Q: What does DFT (PBE) give for S_N (next to 6 Ti) in Ti₃HfCN₃ (P4/mmm) (1 out of 12)?
A: The density of states within about 0.4 eV of the Fermi level is 0.380 states/eV per atom.

Task: estimate the SevenNet-l3i5 (machine-learned potential) result for MnS₂ (Pa3̄).
Answer: volume 14.0 Å³ per atom

Q: What does DFT (PBE) give for a (101̄0)-oriented kagome FeGe surface (11.5 Å thin film)?
A: The surface energy is 1.34 J/m².

Q: What does mBJ give for Zn_Al in YScAlN₃ (P3m1) (1 out of 4)?
A: The net spin moment of the cell is 0.998 μB and the largest spin moment on one atom is 0.126 μB.

Task: estimate the DFT (PBE) result for the (10-10) surface of SrCu4As2 (R-3m) (6.1 Å film).
Answer: mean distance to the nearest neighbour 2.492 Å, distance between the film's outermost nuclei 6.579 Å and shortest distance between two atoms 2.344 Å

Q: What does DFT (PBE) give for Zn3Cd2S3Se2 (Cm)?
A: The hole mass (harmonic mean over directions) is 0.271 m_e and the energy of mixing from Cd5S3Se2 and Zn5S3Se2 in the Cm structure is 8.286 meV/atom.

Q: What does DFT (LDA) give for a sheet of γ-GaSe (R3m) (4 layers)?
A: The calculated smallest direct gap is 0.932 eV.
Experiment gives GaSe (R3m) a band gap of 3.5 eV (film, doped, 1 layer, 77 K, Scanning tunnelling spectroscopy).

Q: What does DFT (LDA) give for the (110) surface of NbRu2Al (P4/mmm) (4.4 Å film) (remark: doubtful: it includes the strain energy of another functional's geometry)?
A: The surface energy is 2.59 J/m².